{"compound": "alpha-Fe2O3", "method": "B3LYP", "stiffness matrix element C33 [GPa]": 308, "stiffness matrix element C44 [GPa]": 75.6, "stiffness matrix element C66 [GPa]": 92.8, "experimental value": "C33 299.2 GPa (single crystal, 298 K, ultrasonic), C44 85.69 GPa (hematite, single crystal, 298 K), C66 93.5 GPa (hematite, single crystal)"}
{"compound": "ZrB12", "space_group": "Fm-3m", "method": "LAK", "stiffness matrix element C33 [GPa]": 465, "stiffness matrix element C44 [GPa]": 276, "stiffness matrix element C66 [GPa]": 276, "experimental value": "C44 265 GPa (low-temperature measurement)"}
{"compound": "MnP-type NiSi", "space_group": "Pnma", "method": "vdW-DF-cx", "stiffness matrix element C33 [GPa]": 243, "stiffness matrix element C44 [GPa]": 114, "stiffness matrix element C66 [GPa]": 136}
{"compound": "Be4B", "space_group": "P4/nmm", "method": "DFT-LDA", "stiffness matrix element C33 [GPa]": 335, "stiffness matrix element C44 [GPa]": 184, "stiffness matrix element C66 [GPa]": 114}
{"compound": "chalcopyrite ZnGeP2", "space_group": "I-42d", "method": "optB86b-vdW", "stiffness matrix element C33 [GPa]": 122, "stiffness matrix element C44 [GPa]": 63.9, "stiffness matrix element C66 [GPa]": 63.1}
{"compound": "CsCl-type TiFe", "method": "optB86b-vdW", "stiffness matrix element C33 [GPa]": 403, "stiffness matrix element C44 [GPa]": 76.8, "stiffness matrix element C66 [GPa]": 76.8, "experimental value": "C44 74.9 GPa (B2 (CsCl type), ultrasonic resonance and velocity)"}
{"compound": "fcc Pb", "method": "r2SCAN+rVV10", "stiffness matrix element C33 [GPa]": 55.2, "stiffness matrix element C44 [GPa]": 19.1, "stiffness matrix element C66 [GPa]": 19.1, "experimental value": "C44 14.98 GPa (fcc, single crystal, 296 K)"}
{"compound": "FeAl2O4", "space_group": "Fd-3m", "method": "GGA-PBEsol", "stiffness matrix element C33 [GPa]": 262, "stiffness matrix element C44 [GPa]": 105, "stiffness matrix element C66 [GPa]": 105, "experimental value": "C44 133.5 GPa (single crystal, MHz ultrasonics)"}